Simulation summary

- AuPO₄ (C2/c): DFT-HSE06 calculated band-gap energy 3.52 eV
- NaNbSe3 (R-3): DFT-HSE06 calculated band-gap energy 1.59 eV
- TaMo₃CN (Imm2): DFT-r2SCAN calculated band-gap energy 0.00 eV
- LaCoZnGa₂ intermetallic (I4̄m2): DFT-HSE06 calculated band-gap energy 0.00 eV
- alpha-Sn, (111) biaxial strain, ε∥ = +2%, ε⊥ = 0: optB88-vdW calculated band-gap energy 0.00 eV; vs experimental value: unstrained Sn (α, Fd-3m): band gap = 0.0 eV (0 K)
- lead titanium tin oxide (PbTi₂SnO₆) (Amm2), (001) plane strained biaxially by +1.2%: DFT-HSE06 calculated band-gap energy 2.40 eV
- half-Heusler LiMgAs: MS1 calculated band-gap energy 1.78 eV
- Ba2MgS2Br2 (I4/mmm), +2% biaxial strain in the (100) plane, other dimensions held: DFT-HSE06 calculated band-gap energy 3.36 eV
- cubic YOH (F4̄3m): DFT-r2SCAN calculated band-gap energy 4.16 eV; vs experimental value: YOH (fcc): optical gap = 3.6 eV (film, direct allowed transitions, approximate value)
- In₂Ga₂PAs₃ (R3m), (101̄0) plane strained biaxially by +2%: DFT-HSE06 calculated band-gap energy 0.29 eV
- CdHOBr (P6₃mc), (0001) plane strained biaxially by +1.5%: HISS calculated band-gap energy 3.52 eV
- ZnAlSiN₃ (P2₁): evGW0@r2SCAN calculated band-gap energy 5.42 eV
- aluminum nitride (AlN) (F4̄3m): DFT-HSE06 calculated band-gap energy 4.58 eV; vs experimental value: band gap = 5.4 eV (zincblende, 298 K)
- RuAl2 (Fddd): HSE06@PBE calculated band-gap energy 0.52 eV; vs experimental value: band gap = 0.3 eV (polycrystal, 95% dense, Arrhenius fit of resistivity above 500 K)
- SrCu₂GaSn intermetallic (Imm2): DFT-HSE06 calculated band-gap energy 0.00 eV
- LaLuO3 (Pmn21): MVS calculated band-gap energy 3.08 eV; vs experimental value: LaLuO3 (Pnma): optical gap = 5.6 eV (at an unstated temperature, on a single crystal)
- Cd₄SSeTe₂ (R3m), (0001) plane strained biaxially by +1%: DSH+SOC calculated band-gap energy 0.95 eV
- In₅AsSb₄ (Cm): PBEsol+D3(BJ) calculated band-gap energy 0.00 eV
- Sn₅S₂Se₂Te (R3m): M06-SX calculated band-gap energy 0.42 eV
- Sc₃Rh₂ intermetallic (P3̄m1), in the Sc₃Pt₂ lattice: mBEEF calculated band-gap energy 0.00 eV
- Fr₂CsHF₂ (C2/m): DFT-PBEsol calculated band-gap energy 2.61 eV
- MgIn₂GeN₄ (I4̄2m), (100) biaxial strain, ε∥ = -1.5%, ε⊥ = 0: DFT-HSE06 calculated band-gap energy 2.11 eV
- MgYPdAu intermetallic (F4̄3m): MS2 calculated band-gap energy 0.00 eV
- Ti4N3O (Cmmm), on the lattice of Zr4N3O: DFT-HSE06 calculated band-gap energy 0.00 eV